DFT results

pyrochlore Lu₂V₂O₇ [Fd-3m, #227], -2.4% uniaxial strain along [110] by MACE-MPA-0 (machine-learned potential) => cell volume per atom 11.2 Å³ per atom
Zr₂CuP [Amm2, #38] by DFT-HSE06 => cell volume per atom 17.0 Å³ per atom
thortveitite-type cadmium pyrovanadate by PET-OMAD-S (machine-learned potential) (remark: without LO-TO splitting) => highest phonon wavenumber at q = 0 (without LO–TO splitting) 904 cm-1
LaYCu2O2Te2 [P4mm] by DFT-r2SCAN (remark: without LO-TO splitting) => highest phonon wavenumber at q = 0 (without LO–TO splitting) 443 cm-1
BeHg₂Zn₂Te₅ [R3m, #160] by HISS => calculated minimum direct energy gap 1.279 eV, mh* (harmonic average over directions) 0.234 m₀
CdHg₃TeSe₃ [Cm, #8] by DFT (LDA) => cell volume per atom 29.4 Å³ per atom
K₆OTe₂ [P-3m1, #164] by DFT-r2SCAN => theoretical density 2.853 g cm⁻³, nearest-neighbor distance averaged over all atoms 2.821 Å, unit-cell parameter a 7.570 Å, lattice parameter c 5.933 Å, mean first-shell distance at the K site 2.595 Å
L10 MnPd, -2.25% uniaxial strain along [110], other dimensions held by SCAN => magnetic moment per atom 0.00 Bohr magnetons per atom
AlB₂N₃ [Cmc2₁, #36], +3% biaxial strain in the (001) plane, other dimensions held by DFT-r2SCAN => E(ε) − E(0) 30.27 meV per atom, average of the two in-plane principal stresses (tension taken as positive) 21.47 GPa
CaZnHgF₆ [Imm2, #44] by DFT-HSE06 (remark: doubtful) => mh* (harmonic average over directions) 4.379 m₀
BCl [P42/nmc] by HSE06+D3 (remark: without LO-TO splitting) => highest phonon wavenumber at q = 0 (without LO–TO splitting) 1390 cm-1; vs lab value: highest zone-centre phonon = 1302 cm⁻¹ (Raman and infrared spectroscopy)
TaZn [P4/mmm, #123] by DFT-HSE06 => lowest zone-centre optic mode frequency (negative when imaginary) 163.4 cm-1